DFT results

Formula, Space group, Theory, Result, observed
Po2TeO6, "P-3m1, No. 164", HSE06 hybrid DFT, computed least direct gap 2.55 eV, -
Ag2SeO4, P31m, HSE06 hybrid DFT, computed least direct gap 2.41 eV, -
trigonal Cs3Bi2Br9, -, HSE06+D3, computed least direct gap 3.14 eV; density 4.90 g/cm³; energy above competing phases -16 meV/atom, "optical gap = 2.58 eV (layered vacancy-ordered triple perovskite, powder, 300 K, diffuse reflectance), density = 4.65 g/cm³"
BaPbGa4O8, Imm2, HSE06 hybrid DFT, computed least direct gap 4.95 eV; density 5.96 g/cm³; energy above competing phases 14 meV/atom, -
Lu2Cu2SeS3, "P3m1, No. 156", HSE06 hybrid DFT, computed least direct gap 2.86 eV, -
AuAlGeS4, "I-4, No. 82", HSE06 hybrid DFT, computed least direct gap 2.78 eV; computed band gap with spin-orbit coupling 2.47 eV, -
Rb2PtSb2, Cmcm, HSE06 hybrid DFT, computed least direct gap 1.24 eV, -
CsLa2CuTeS3, Cmcm, HSE06 hybrid DFT, computed least direct gap 2.38 eV, -